rhombohedral GaLu2InO6 in R3 by PBE0 (remark: doubtful: it includes the strain energy of another functional's geometry) -> formation energy referenced to the R3 phases of GaIn3O6 and GaLu3O6 -5.851 meV atom⁻¹
FeCoNi in I4mm by DFT-PBEsol -> lattice parameter a 2.454 Å, lattice parameter c 10.63 Å
orthorhombic W3GeSi5 in Fmm2 by PET-OMAD-S (machine-learned potential) -> volume 13.6 Å3/atom
rhombohedral MgZnSe2 in R3m, (11-20) facet, 8.1 Å film by HSE06@PBE -> calculated energy gap 3.36 eV
3R graphite (carbon), neutral C self-interstitial, 32-atom cell by DFT-PBEsol -> calculated occupied-unoccupied gap 0.000 eV
chalcopyrite magnesium silicon nitride in I-42d, (110) facet, 6.5 Å film by HSE06@PBE -> calculated energy gap 3.57 eV; vs measured: bulk MgSiN2 (Pna21): band gap 5.6 eV (X-ray emission and absorption)
trigonal In2AlP2As in P3m1, (11-20) facet, 6.2 Å film by PW91 -> calculated min. direct gap 0.832 eV
orthorhombic NbTa in Cmmm, (100) facet, 9.8 Å film by DFT-PBE -> WF 3.64 eV
LiAlO2 in P41212, (001) surface, 4.7 Å film by PBEsol+D3 (remark: doubtful: it includes the strain energy of another functional's geometry) -> γ_surf 2.10 J m⁻²
cubic perovskite BZO by DFT-PBEsol -> v_L (polycrystal) 6.853 km s⁻¹, speed of sound (shear waves, polycrystal) 3.965 km s⁻¹, Debye temperature from elastic constants 535.5 K; vs measured: Debye temperature 544 K (from elastic constants, ultrasonic pulse echo)
Ta3NbS8, sheet by SevenNet-l3i5 (machine-learned potential) (remark: doubtful: the cell and its end members may not have kept one structure) -> ΔE_mix vs. isostructural 2D TaS2 and 2D NbS2 -2.048 meV atom⁻¹
orthorhombic TaRe in Cmmm, neutral antisite Re on the Ta sublattice, 32-atom cell, Re-rich by DFT (LDA) -> ΔE_f 0.33 eV
monoclinic SnGe4STe4 in Cm, neutral Te vacancy (site 1 of 4), 30-atom cell by DFT-r2SCAN -> calculated occupied-unoccupied gap 0.000 eV
rhombohedral TiSn3S8 in R-3m, Sb-on-Sn substitution, 1 in 12 by r²SCAN+rVV10 -> substitution energy E_sub 0.82 eV
zinc-blende aluminium phosphide in F-43m by PBEsol+D3(BJ) -> static dielectric constant κ 10.4; vs measured: static permittivity 9.8 (zincblende)
monoclinic WMo2S6 in Cm by MACE-MPA-0+D3(BJ) (machine-learned potential) -> volume 17.6 Å3/atom
VCr2Se2Te4 in C2/m, sheet, 1 layer by DFT (LDA) (remark: doubtful) -> average DOS within approximately ±0.2 eV of the Fermi level 1.264 states/eV per atom
rhombohedral Y3ScO6 in R3, Hf-on-Y substitution (site 3 of 3), 1 in 9 by DFT-PBE -> lattice parameter a 5.683 Å, lattice parameter c 14.84 Å, average distance from the dopant site to its 6 nearest neighbors 2.137 Å, change in cell volume per atom -1.056 %
L10 CoNi, (110) facet, 10.3 Å film by DFT (LDA) (remark: doubtful: it includes the strain energy of another functional's geometry) -> γ_surf 3.06 J m⁻²
titanium aluminum carbide 312 MAX phase, P-on-C substitution, 25% P by DFT (LDA) -> average DOS within approximately ±0.4 eV of the Fermi level 0.495 states/eV per atom
orthorhombic CoFe in Cmme, (001) facet, 7.9 Å film by DFT-r2SCAN -> WF 5.03 eV
cubic Cu4IBr3 in P-43m by PET-MAD-S 1.6 (machine-learned potential) -> bulk elastic modulus 51 GPa
AlBNP in P3m1 by PBE+D3(BJ) -> lattice parameter a 3.161 Å, lattice parameter c 6.469 Å
rhombohedral NaAg3Sb4Se7S in R3m by BLYP (remark: doubtful: it includes the strain energy of another functional's geometry) -> formation energy referenced to the R3m phases of Ag4Sb4Se7S and Na4Sb4Se7S 3.393 meV atom⁻¹
rhombohedral BiInSe2Te in R3m, two-dimensional structure, 1 layer by optB86b-vdW -> cleavage energy E_cl 0.36 J m⁻²
PbI2 in P42/mnm by HSE06@PBE -> calculated min. direct gap 2.814 eV; vs measured: PbI2 (hexagonal, P-3m1): band gap 2.3 eV (300 K, direct)
PtAu in P4/mmm by CHGNet 0.3.0 (machine-learned potential) -> bulk elastic modulus 207 GPa
tetragonal Zr2GeSiO8 in I-4, neutral O vacancy (next to 1 Si), 24-atom cell, from the pure elements by DFT (LDA) -> ΔE_f 6.36 eV
orthorhombic PdNiSi2 in Pmc2_1, (010) facet, 5.8 Å film by DFT-PBEsol -> mean nearest-neighbor separation 2.326 Å, slab thickness between the outermost nuclei 4.707 Å, shortest interatomic distance 2.292 Å
cubic LiNiAl2 in Fm-3m by DFT-PBE -> lattice parameter a 5.888 Å
SnSi3 in P-3m1, (10-10) surface, 7.0 Å film, hydrogen-capped by DFT-PBE -> surface energy referenced to the bulk and molecular H2 0.107 J m⁻²
orthorhombic lithium metasilicate in Cmc2_1, (110) facet, 4.6 Å film by DFT-r2SCAN -> mean nearest-neighbor separation 1.667 Å, slab thickness between the outermost nuclei 3.385 Å, shortest interatomic distance 1.563 Å